Computed values

With PET-OMat-S (machine-learned potential), we obtain for Na4Sb4Se7S [R3m] a volume per atom of 26.1 Å³/atom.
Calculations on YP [I4/mmm] with MACE-MPA-0 (machine-learned potential) yield a volume per atom of 22.8 Å³/atom. Experimentally, YP (Fm-3m) has a volume of 22.69 Å³/atom (diffraction).